DFT results

Compound & Symmetry & Case & Theory & Remark & Average volume per atom [Å^3/atom] & measured \\
\hline
orthorhombic IrO$_{8}$Ti$_{2}$W & Cmm2 & P = 15 GPa & PET-OMat-S (machine-learned potential) & - & 10.5 & - \\
monoclinic Br$_{2}$FeI$_{2}$Li & C2 & - & SevenNet-0 (machine-learned potential) & - & 37.3 & - \\
hexagonal NbS & P$\bar{6}$m2 & - & HSEsol & - & 15.0 & volume = 15.55 Å³/atom (diffraction) \\
YCuCoP2 & I-4m2 & - & DFT (PBEsol) & - & 13.9 & - \\
RbYbSe2 & R-3m & - & SevenNet-0 (machine-learned potential) & doubtful: it relaxed to a cell whose proportions differ from the given one's by over 8% & 32.9 & - \\
monoclinic CGeSi$_{2}$ & Cm & biaxial ε$_{∥}$ = +0.75%, (001) plane & PET-OMat-S (machine-learned potential) & - & 15.5 & - \\
rhombohedral AuBa$_{2}$Ir & R3m & biaxial ε$_{∥}$ = -2.4%, (0001) plane & DFT (PBEsol) & - & 35.9 & - \\
monoclinic ordered Zr$_{0.8}$Ti$_{0.2}$Se & C2/m & - & SevenNet-0 (machine-learned potential) & - & 21.4 & - \\
zinc-blende Sn$_{0.5}$Ge$_{0.5}$ & - & - & DFT (LDA) & - & 27.2 & - \\
tetragonal AlIn$_{2}$N$_{4}$Y & I4/mmm & - & DFT (PBEsol) & - & 12.1 & - \\
tetragonal FeLiP & P4/nmm & P = 1.5 GPa & MACE-MPA-0 (machine-learned potential) & - & 13.0 & - \\
tetragonal Co$_{2}$WZn & P4/mmm & biaxial ε$_{∥}$ = -2.4%, (001) plane & DFT (PBEsol) & - & 11.8 & - \\
hexagonal MnN$_{3}$Sr$_{3}$ & P6$_{3}$/m & biaxial ε$_{∥}$ = +1%, (0001) plane & PET-OMat-S (machine-learned potential) & - & 19.8 & - \\
GeSiC & Ima2 & at 1.5 GPa & hybrid DFT (HSE06) & - & 13.3 & - \\
trigonal Ga$_{2}$Mg$_{3}$Pd$_{4}$ & P$\bar{3}$m1 & - & r2SCAN+SOC & - & 15.4 & - \\
VNi5 & C2/m & - & hybrid DFT (HSE06) & - & 10.7 & - \\
tetragonal AsBrCa$_{3}$Cl$_{2}$ & P4/mmm & - & DFT (r2SCAN) & - & 28.0 & - \\
monoclinic Ca$_{6}$SSe$_{4}$Te & C2/m & - & PET-MAD-S 1.6 (machine-learned potential) & - & 26.7 & - \\
tetragonal AuBa$_{6}$In & I4/mmm & - & r2SCAN+rVV10 & - & 48.8 & - \\
hexagonal GeMgZn & P6$_{3}$/mmc & - & DFT (PBEsol) & - & 18.2 & - \\
hexagonal Bi$_{2}$FeHf$_{3}$Zr$_{3}$ & P$\bar{6}$2m & - & SevenNet-l3i5 (machine-learned potential) & - & 21.9 & - \\
MoAlO2 & R-3m & at 8 GPa & PET-OMAD-S (machine-learned potential) & - & 10.4 & - \\
tetragonal CoCu$_{2}$ & I4/mmm & - & MACE-MPA-0 (machine-learned potential) & - & 11.6 & - \\
cubic CdF$_{3}$Na & Pm$\bar{3}$m & - & MS-B86bl & - & 17.6 & - \\
tetragonal As$_{2}$Cu$_{2}$Ge & I$\bar{4}$2d & - & DFT (PBEsol) & - & 18.3 & - \\
monoclinic FeRu$_{5}$Sn$_{6}$ & C2/m & - & r2SCAN+rVV10 & - & 19.3 & - \\
tetragonal AgBGaKO$_{4}$ & I$\bar{4}$ & - & DFT (r2SCAN) & - & 12.0 & - \\
orthorhombic ordered In$_{0.875}$Ga$_{0.125}$P$_{0.25}$As$_{0.75}$ & Pmm2 & - & DFT (PBEsol) & - & 26.8 & - \\
tetragonal F$_{4}$LaLi & P4/mmm & - & PBEsol+U+D3(BJ) & - & 13.6 & - \\
ScZnIn2 & P4/mmm & - & optPBE-vdW & - & 21.1 & - \\
Al2SiO5 & Cmcm & - & rigid-ion Morse (force field) & doubtful: it relaxed to a cell whose proportions differ from the given one's by over 8% & 9.4 & Al2SiO5 (P-1): volume = 9.19 Å³/atom (diffraction) \\
tetragonal Al$_{4}$CoNiPt$_{2}$ & P4mm & - & DFT (r2SCAN) & - & 12.9 & - \\